Calculated properties

Q: What does MACE-MPA-0 (machine-learned potential) give for NpAu2Si2 [I4/mmm]?
A: The volume is 18.7 Å³/atom.
As measured, it has a volume of 18.44 Å³/atom (diffraction).

Task: estimate the HSE06 hybrid DFT result for AgCd2InS4 [I-42m].
Answer: volume 25.2 Å³/atom

Task: estimate the DFT (PBEsol) result for orthorhombic RuCo2NiRh2Al6 [Pmm2].
Answer: volume 12.3 Å³/atom

Q: What does rev-vdW-DF2 give for monoclinic LiYI4 [C2/m]?
A: The volume is 37.0 Å³/atom.

Q: What does AM05 give for orthorhombic Mg4La2PtLi [Amm2]?
A: The volume is 23.9 Å³/atom.

Task: estimate the r2SCAN meta-GGA result for trigonal Sc6AsN5 [P31m] (+0.5% isotropic strain within the (0001) plane).
Answer: volume 15.8 Å³/atom

Q: What does r2SCAN meta-GGA give for tetragonal Sc2HfPd [P4/mmm]?
A: The volume is 20.5 Å³/atom.

Q: What does PET-OMAD-S (machine-learned potential) give for LaLuAl2O6 [P4/mmm] (at 3 GPa)?
A: The volume is 10.2 Å³/atom.

Task: estimate the MACE-MPA-0 (machine-learned potential) result for triclinic MnPd4Ni [P-1].
Answer: volume 14.7 Å³/atom

Task: estimate the mBEEF result for trigonal Sr2MgH6 [P-3m1].
Answer: volume 12.6 Å³/atom

Q: What does DFT-LDA give for triclinic AsOI [P-1]?
A: The volume is 22.7 Å³/atom.

Q: What does PET-OMAD-S (machine-learned potential) give for monoclinic AgCuSnTe3 [P21/m]?
A: The volume is 25.3 Å³/atom.

Task: estimate the GFN1-xTB (tight binding) result for trigonal GaAl3SbAs3 [P3m1].
Answer: volume 23.2 Å³/atom

Q: What does r2SCAN meta-GGA give for hexagonal K4Na2SbBi [P-6m2] (under uniaxial strain of -2.4% in the [1-100] direction)?
A: The volume is 38.0 Å³/atom.

Q: What does HSE06 hybrid DFT give for tetragonal SrVO2H [P4/mmm]?
A: The volume is 11.4 Å³/atom.

Q: What does DFT (PBEsol) give for D022 TiAl3 [I4/mmm]?
A: The volume is 15.6 Å³/atom.

Task: estimate the r2SCAN+rVV10 result for NaSr4Ta3O12 [Im-3m].
Answer: volume 13.3 Å³/atom

Task: estimate the MACE-MPA-0 (machine-learned potential) result for tetragonal GdCdAsO [P4/nmm].
Answer: volume 19.4 Å³/atom

Q: What does PET-OMAD-S (machine-learned potential) give for cubic Na3VTe4 [P-43m]?
A: The volume is 52.7 Å³/atom.

Q: What does DFT (PBEsol) give for monoclinic Ta5Ni [C2/m]?
A: The volume is 16.6 Å³/atom.

Q: What does PET-OMat-S (machine-learned potential) give for hexagonal Sc6RuSe2 [P-62m] (pressure: 3 GPa)?
A: The volume is 19.5 Å³/atom.

Q: What does PET-OMAD-S (machine-learned potential) give for hexagonal LaPdIn [P-6m2] (remark: doubtful: it relaxed to a cell whose proportions differ from the given one's by over 8%)?
A: The volume is 23.6 Å³/atom.

Q: What does rVV10 give for SnTe2 [R-3m]?
A: The volume is 33.1 Å³/atom.

Task: estimate the HSE06 hybrid DFT result for hexagonal Be2Hf [P6/mmm] (under uniaxial strain of +2.25% in the [11-20] direction).
Answer: volume 13.2 Å³/atom

Task: estimate the MACE-MPA-0 (machine-learned potential) result for monoclinic Pb2SnHgTe4 [P2/m].
Answer: volume 33.0 Å³/atom

Q: What does r2SCAN meta-GGA give for tetragonal zircon BiVO4 [I41/amd] (+2.4% isotropic strain within the (001) plane)?
A: The volume is 14.9 Å³/atom.
Experiment gives unstrained BiVO4 (I41/amd) a volume of 14.63 Å³/atom (diffraction).

Task: estimate the r2SCAN-L result for trigonal Hf2Nb3N4 [P-3m1].
Answer: volume 12.2 Å³/atom

Q: What does r2SCAN meta-GGA give for monoclinic In2O3 [C2/m] (+1.5% isotropic strain within the (001) plane)?
A: The volume is 12.5 Å³/atom.
In the lab, unstrained In2O3 (R-3c) shows a volume of 12.61 Å³/atom (diffraction).

Q: What does DFT (PBEsol) give for hexagonal Fe2Mo [P63/mmc] (+1.5% isotropic strain within the (11-20) plane) (remark: doubtful)?
A: The volume is 11.9 Å³/atom.

Task: estimate the BLYP result for anti-La2O3-type Mg3N2 (-1.5% isotropic strain within the (11-20) plane).
Answer: volume 11.7 Å³/atom

Task: estimate the r2SCAN+D3(BJ) result for monoclinic C14H4S12 [P21].
Answer: volume 15.8 Å³/atom
Experimentally, it has a volume of 16.21 Å³/atom (210 K, diffraction).

Q: What does PET-OMAD-S (machine-learned potential) give for Zr3AlN [Cmcm] (+1% uniaxial strain along [010])?
A: The volume is 17.2 Å³/atom.